MACE-MPA-0 (machine-learned potential) gives LiGaSe2 (space group #122) an average volume per atom of 24 A^3/atom. Experimentally, LiGaSe2 (Pna21) has a volume of 22.98 Å³/atom (diffraction).
TPSS gives SrMgZnSb2 (space group #36) an average DOS within approximately ±0.2 eV of the Fermi level of 0.050 states/eV per atom.
GLLB-SC predicts that Ga2TeSe4 (space group I4/m) (+2% uniaxial strain along [001]) has a calculated lowest direct bandgap of 2.854 eV.
r²SCAN predicts that CdAl2O4 (space group Imma) has a transverse sound velocity vt of the polycrystalline aggregate of 4.199 km s⁻¹ and an elastic-constant Debye temperature TD of 636.7 K.
r²SCAN predicts that ordered Sr3As1.5P0.5 (space group #8) (remark: doubtful: it includes the strain energy of another functional's geometry) has a formation energy of -1.3 eV/atom.
GGA-PBEsol predicts that CrRh4 (space group #87) has an average DOS within approximately ±0.2 eV of the Fermi level of 1.113 states/eV per atom, an electron spin polarization in an energy window around EF of 11.30 % and a largest on-site spin moment of 1.563 μ_B.
r²SCAN predicts that CoIn3 (space group P42/mnm) (+0.75% uniaxial strain along [110]) has a ⟨ε⊥⟩ of -0.227 %.
r²SCAN gives Ni7Mg (space group Fm-3m) (+1% biaxial strain in the (001) plane, other dimensions held) (remark: doubtful) a total magnetic moment per atom of 0.5 Bohr magnetons per atom.
MACE-MPA-0 (machine-learned potential) predicts that MgYRh2Ga2 (space group #164) has a bulk modulus of 89 GPa.
r²SCAN predicts that GaAlBAs3 (space group #8) has an average volume per atom of 20 A^3/atom.
GGA-PBEsol predicts that AsInS2 (space group #160) (remark: doubtful) has a CBM effective mass of 0.21 m₀.
EAM (force field) gives Co2Al5 (space group #194) (biaxial ε∥ = +0.8%, (11-20) plane) (remark: doubtful: the cells may differ in a second way, such as a distortion that only some of them made, so their differences needn't come from the stated change) an average volume per atom of 13 A^3/atom. As measured, unstrained Co2Al5 (P63/mmc) has a volume of 13.67 Å³/atom (diffraction).